Compound & Space group & System & Functional & Remark & Largest single-site spin moment (m_max) [μ_B] & expt. \\
\hline
spinel Sn3N4 & - & neutral vacant Sn site (6-fold site), 28-atom cell & PBEsol & - & 0.404 & - \\
Bi2FeAlO6 & R3 & - & LDA+U & - & 4.218 & - \\
VF2 & No. 136 & - & PBE+U & - & 2.786 & - \\
(0001)-oriented ilmenite TiCoO3 surface & - & 14.0 Å film & PBE & - & 2.474 & - \\
NiSnO2Cl2 & Pmm2 & sheet, 1 layer & rev-vdW-DF2 & - & 1.502 & - \\
PdSr2O3 & No. 71 & Au atom occupying a Pd lattice site, 1 in 5 & LAK & - & 0.306 & - \\
CaSb2 & - & thin (010)-oriented layer, about 9 Å thick, with Eu for the outermost Ca & HSE03 & - & 6.931 & - \\
NaIO2F2 & No. 63 & Hg atom occupying a Na lattice site, 1 in 4 & WC & - & 0.373 & - \\
(0001)-oriented ilmenite-type TiNiO3 surface & - & 18.1 Å film & LDA & - & 1.422 & - \\
PtMoS3Se & No. 6 & freestanding sheet, 3 layers & r2SCAN+rVV10 & - & 0.001 & - \\
AlInP2 & No. 156 & neutral vacant In site (site 1 of 2), 32-atom cell & LDA & - & 0.614 & - \\
HfZn2O4 & No. 141 & N atom occupying an O lattice site, 1 in 16 & LDA & - & 0.502 & - \\
FeBi2ScO6 & No. 146 & - & LDA & - & 4.083 & - \\
TiHfNiFeO6 & No. 146 & - & PBE & - & 3.460 & - \\
(010)-oriented VTiO4 surface & No. 7 & 9.1 Å film & PBE & - & 1.391 & - \\
CoCO3 & R-3c & - & PBE & - & 2.488 & - \\
CdCl2-type CoCl2 & R-3m & sheet, 4 layers & rVV10 & - & 2.507 & - \\
MnCrO4 & No. 65 & - & HSE06 & - & 2.515 & - \\
CrOCl & - & Ni substituting for Cr in a sheet, 1 in 8 & r²SCAN & - & 2.360 & - \\
MnCr2O4 & I41md & - & BLYP & - & 4.316 & - \\
As2FeAlO6 & No. 160 & - & PBEsol & - & 3.974 & - \\
GeCr2SiTe6 & No. 146 & - & PBEsol & - & 3.603 & - \\
Ta2SrBa3O9 & No. 164 & neutral vacant Ta site, 30-atom cell & LDA & doubtful & 0.697 & - \\
wurtzite-stannite MnCu2GeS4 & - & - & LDA & - & 4.248 & ordered moment = 4.3 μB (for Mn, neutron diffraction) \\
SnIn2Cd3O8 & No. 1 & Hg atom occupying an In lattice site (7-fold site), 1 in 4 & PBEsol & - & 0.172 & - \\
Sr2MnSnO6 & P-3m1 & - & PBEsol+U & - & 2.892 & - \\
MnPS3 & - & freestanding sheet & HSE06 & not the ground state & 4.446 & - \\
rock-salt ScN & No. 225 & neutral vacant Sc site, 32-atom cell & LDA & - & 0.128 & - \\
CsCl-type CoSi & - & Ni atom occupying a Co lattice site, 1 in 16 & PBE & - & 0.664 & - \\
Zn12Mg12S11ClSe12 & No. 156 & - & PBEsol & doubtful & 0.000 & - \\
(001)-oriented WMnO4 surface & No. 13 & 7.5 Å film & HSE06 & - & 4.544 & - \\
NiCdCl4 & No. 12 & freestanding sheet, 2 layers & rVV10 & - & 1.475 & - \\